DFT results

[DFT (r2SCAN)] O2Os [Pbcn, no. 60]: V/N = 10 A^3/atom [experiment: O2Os (P42/mnm): volume 10.75 Å³/atom (diffraction)]
[DFT (r2SCAN)] CaGeMn [Pnma, no. 62]: maximum local magnetic moment = 4.01 μB, saturation magnetisation μ_0M_s = 0.00 T, E(lowest non-FM order) − E(FM) = -230 meV per magnetic atom [experiment: CaGeMn (P4/nmm): ordered moment 3.34 μB (for Mn, by neutron diffraction, where another study found 3.8 μB)]
[Boltzmann equation in the hybrid HSE06] BaLaBiTe [P4/mmm], temperature: 300: average lattice thermal conductivity at 300 K from the Boltzmann transport equation (HSE06) = 4.40 W/(m·K), lowest principal lattice thermal conductivity (LTC) at 300 K from an HSE06 phonon BTE calculation = 4.22 W/(m·K), max-to-min anisotropy ratio of the phonon thermal conductivity at 300 K from HSE06 BTE calculations = 1.07, mean relative phonon linewidth at 300 K (HSE06) = 1.8 %, ratio of coherences' conductivity κ_C to total lattice thermal conductivity at 300 K (Boltzmann equation, HSE06) = 2.11 %
[DFT (r2SCAN)] BaO6SrV2 [P6_3/mmc, no. 194]: maximum local magnetic moment = 0.82 μB, saturation magnetisation μ_0M_s = 0.19 T, magnitude of the spin polarization at the Fermi level = 100 %, E(lowest non-FM order) − E(FM) = 32 meV per magnetic atom
[r2SCAN+U] Ca2CuO6Ta [P2_1/c, no. 14]: calculated density = 6.11 g/cm^3, energy above the convex hull of competing phases = 56 meV per atom
[hybrid DFT (HSE06)] SeTeW [P-3m1, no. 164]: calculated minimum direct band gap = 0.84 eV
[hybrid DFT (HSE06)] rock-salt MgS [Fm-3m]: ΔH_f = -1.6 eV/atom [experiment: formation enthalpy -351 kJ/mol (rock-salt, 298 K)]
[hybrid DFT (HSE06)] LiLa2O2(AsO4) [P-1]: calculated minimum direct band gap = 5.48 eV
[r2SCAN+rVV10] Ba8AgP5 [P21/m]: calculated minimum direct band gap = 0.92 eV
[DFT (r2SCAN)] B8Mg3Sc [P6/mmm, no. 191]: V/N = 10 A^3/atom
[DFT (r2SCAN)] BrF3HSiY [Cmcm, no. 63]: calculated density = 2.92 g/cm^3, energy above the convex hull of competing phases = 77 meV per atom, atomisation energy per atom = 4.81 eV/atom
[r2SCAN with the coupling to phonons] Mo3Re4W [C2, no. 5]: electronic heat capacity coefficient γ_el (r2SCAN functional) = 45.72 mJ/(mol K²)
[hybrid DFT (HSE06)] GeO2 [P-62c]: ΔH_f = -1.6 eV/atom [experiment: GeO2 (phase not stated): formation enthalpy -558 kJ/mol, or -1.93 eV/atom (298 K)]
[DFT (r2SCAN)] ordered Zr0.75Ti0.25N [I4/mmm, no. 139]: shear elastic modulus = 163 GPa, E = 407 GPa
[DFT (r2SCAN)] (110)-oriented BeMgTe2 surface [Pna2_1, no. 33]: surface energy σ = 0.3 J/m²
[DFT (r2SCAN)] Ac3Ag3As4 [I-43d, no. 220]: calculated band gap E_g = 1.0 eV